DFT results

NaLi2Sb [Fm-3m] by WC -> computed E_gap 0.71 eV
Ga2AlN3 [I-4m2], +0.5% equibiaxial strain in (001) by DFT-HSE06 -> computed E_gap 3.75 eV [experimental value: Ga2AlN3 (alloy, P63mc): band gap 4.09 eV (film, photoluminescence peak)]
TiCoCu2 [P4mm] by WC -> computed E_gap 0.00 eV
InAl3P4 [P-4m2], cell parameters taken from InGa3P4 by DFT-HSE06 -> computed E_gap 2.20 eV